First-principles data

formula & symmetry & system & functional & remark & result & measured \\
\hline
hafnium tin oxide HfSnO4 & No. 65 & under 2.5 GPa & DFT-r2SCAN & without LO-TO splitting & highest-frequency Γ mode without LO–TO splitting 799 1/cm & - \\
AsVO4 & No. 141 & - & DFT-r2SCAN & - & mean atomic volume 12 Å^3/atom & - \\
AgCuZnSiTe4 & I-4 & - & HISS & - & elastic-constant Debye temperature T_D 219.5 K & - \\
GeSSe & P21/c & - & BEEF-vdW & doubtful & reciprocal of the direction-averaged inverse hole effective mass 2.154 m_e & - \\
Hf2Ti2SSe7 & P3m1 & +1% biaxial strain in the (0001) plane & r2SCAN+D3(BJ) & without LO-TO splitting & highest-frequency Γ mode without LO–TO splitting 316 1/cm & - \\
intermetallic YNi3Al2 & No. 65 & - & HISS & - & electronic density of states near the Fermi level (within about 0.2 eV) 0.503 states/eV per atom & - \\
zirconium palladium aluminum silicide Zr3PdAl3Si2 & No. 189 & - & optB86b-vdW & - & mean atomic volume 17 Å^3/atom & - \\
intermetallic Cd4Pd2GaAl & No. 187 & - & DFT-HSE06 & doubtful: it includes the strain energy of another functional's geometry & formation energy -0.4 eV per atom & - \\
intermetallic CoNi5 & No. 123 & uniaxial strain ε = -1.6% along [110] & DFT-r2SCAN & without LO-TO splitting & highest-frequency Γ mode without LO–TO splitting 296 1/cm & - \\
Bi2O2Se & No. 139 & - & DFT-HSE06 & - & computed minimum vertical band gap 2.250 eV & - \\
strontium lead telluride SrPb5Te6 & No. 12 & - & DFT-HSE06 & - & computed minimum vertical band gap 1.534 eV; reciprocal of the direction-averaged inverse hole effective mass 0.214 m_e & - \\
tantalum niobium ruthenium nitride TaNb2RuN4 & No. 156 & - & DFT-r2SCAN & - & formation energy -0.7 eV per atom & - \\
V2Cr3 & I4/mmm & -1% biaxial strain in the (110) plane & DFT-r2SCAN & without LO-TO splitting & highest-frequency Γ mode without LO–TO splitting 352 1/cm & - \\
Sn2PtS4Se2 & No. 12 & +1% biaxial strain parallel to (100), zero out-of-plane strain & r2SCAN+D3(BJ) & - & total energy per atom referenced to zero strain 1.777 meV/atom; average of the two in-plane principal stresses (tension taken as positive) 1.220 GPa & - \\
molybdenum gallium carbide Mo3GaC2 & No. 194 & - & SOGGA11 & - & formation energy -0.2 eV per atom & - \\
AuCu5 & P-62m & - & DFT-r2SCAN & without LO-TO splitting & highest-frequency Γ mode without LO–TO splitting 228 1/cm & - \\
Au2Ga2Te3Se & C2 & - & vdW-DF3-opt2 & doubtful: the cell and its end members may not have kept one structure & AuGaTe2–AuGaSe2 mixing energy (I-42d endmembers as reference) 7.357 meV/atom & - \\
Cd2Mg2SeTe3 & No. 156 & shear strain of +1.5% between the [1-100] and [11-20] directions & DFT-PBEsol & doubtful & orientationally averaged electronic relative permittivity ε_r,∞ 6.764; direction-averaged n(0) 2.601 & - \\
In2GeI4 & No. 12 & - & MACE-MPA-0 (machine-learned potential) & without LO-TO splitting & highest-frequency Γ mode without LO–TO splitting 132 1/cm & - \\
Ca2GeI6 & No. 166 & - & HSE06+D3(BJ) & - & computed minimum vertical band gap 2.876 eV; G_Hill 10.04 GPa; Hill-averaged Young's modulus 25.35 GPa; c11 37.88 GPa; c12 10.59 GPa; c13 9.79 GPa & - \\
hafnium cobalt phosphide Hf2CoP & No. 38 & - & DFT-PBEsol & - & mean atomic volume 16 Å^3/atom & - \\
indium telluride InTe & No. 225 & uniaxial strain ε = -2% along [111] & MS2 & - & mean atomic volume 29 Å^3/atom & unstrained InTe (Fm-3m): volume = 29.22 Å³/atom (diffraction) \\
rock-salt ZrN & Fm-3m & - & AM05 & - & electronic density of states near the Fermi level (within about 0.2 eV) 0.326 states/eV per atom; mean Fermi speed 10.34 10⁵ m/s; Drude ħω_p (rms average over x, y and z) 8.925 eV; product of resistivity and electron mean free path, averaged over directions 6.595 10⁻¹⁶ Ω m² & ZrN (Fm-3m): plasma energy = 8.07 eV (film, 295 K, Drude-Lorentz fit to published optical spectra) \\
rubidium silver gold sulfide RbAg2AuS2 & No. 12 & - & DFT-r2SCAN & - & lowest zone-center optical phonon frequency (negative if imaginary) 49.03 1/cm; orientationally averaged electronic relative permittivity ε_r,∞ 4.887; direction-averaged n(0) 2.211 & - \\
calcium magnesium sulfide CaMgS2 & No. 63 & - & DFT-HSE06 & doubtful: it includes the strain energy of another functional's geometry & formation energy -1.8 eV per atom & - \\
intermetallic TaRuCo & No. 194 & under 9 GPa & r2SCAN+rVV10 & - & mean atomic volume 13 Å^3/atom & - \\
lithium sulfide LiS8 & No. 5 & - & SCAN+rVV10 & - & mean atomic volume 21 Å^3/atom & - \\
barium bismuth niobium oxide Ba2BiNbO6 & No. 148 & +1% biaxial strain parallel to (0001) & r2SCAN+D3(BJ)-ATM & - & mean atomic volume 16 Å^3/atom & - \\
BaCu2GeSe4 & No. 23 & +0.75% biaxial strain parallel to (001) & DFT-r2SCAN & - & unit-cell edge length a 6.577 Å; b lattice parameter 7.724 Å; unit cell dimension c 8.308 Å; density 5.138 g/cm³; average nearest-neighbor distance ⟨d_NN⟩ 2.452 Å; shortest Ge–neighbor distance in the first coordination shell 2.384 Å & unstrained BaCu2GeSe4 (trigonal, P31): density = 5.462 g/cm³ (single crystal, from X-ray cell) \\
SiC & Cmmm & - & GFN1-xTB (tight binding) & - & computed E_gap 0.0 eV & SiC (6H, P63mc): band gap = 3.03 eV \\
intermetallic HfTa3Rh4 & No. 8 & - & DFT-HSE06 & - & electronic density of states near the Fermi level (within about 0.2 eV) 0.514 states/eV per atom & - \\
AuZrPO5 & No. 15 & - & DFT (LDA) & - & average electron effective mass 0.71 m_e & - \\